formula, space group, system, lab value, method, remark, result
rhombohedral BiI3, R-3, "sheet, 4 layers", "BiI3 (R-3): ionisation energy = 6.3 eV (film, ultraviolet photoelectron spectroscopy)", DFT-LDA, -, ionization potential 6.54 eV
trigonal Ba3Sr2Ta2Nb2O15, P3m1, "neutral v_O (site 2 of 5), 24-atom cell", -, B3LYP, -, computed width of the largest electronic gap close to EF 2.950 eV; computed energy of the lowest unoccupied state relative to the highest occupied state 1.179 eV
rhombohedral GeSb2SeTe3, R3m, "neutral Te_Sb (site 2 of 2), 28-atom cell, from the pure elements", -, r2SCAN meta-GGA, doubtful: it includes the strain energy of another functional's geometry, energy of formation 0.02 eV
monoclinic CdHgZnS3, Cm, -, -, Stillinger-Weber (force field), -, bulk elastic modulus 68 GPa
orthorhombic Ga2AlP3, Imm2, "(100) surface plane, 7.7 Å film", -, HSE06@PBE, -, computed smallest direct gap 2.255 eV
AlCu, R-3m, "neutral N interstitial, 32-atom cell", -, GGA-PBE, -, average DOS within approximately ±0.4 eV of the Fermi level 0.320 states/eV per atom
lithium iodide, -, "(110) surface slab, about 10 Å thick, with Na for the outermost Li", -, GGA-PBEsol, -, average nearest-neighbour interatomic distance 2.939 Å; height difference Δz between the highest and lowest atoms 8.721 Å; substituent–host nearest-neighbor distance in the film 2.955 Å
orthorhombic tantalum pentoxide, Cmmm, "Cl_O (site 3 of 3), under +1.5% of biaxial strain in the (001) plane, 1 in 20", -, GGA-PBE, -, cell parameter a 3.929 Å; b-axis lattice constant 13.35 Å; unit-cell parameter c 3.863 Å; average bond length at the dopant site (2 nearest neighbors) 2.473 Å; relative change in volume per atom -0.420 %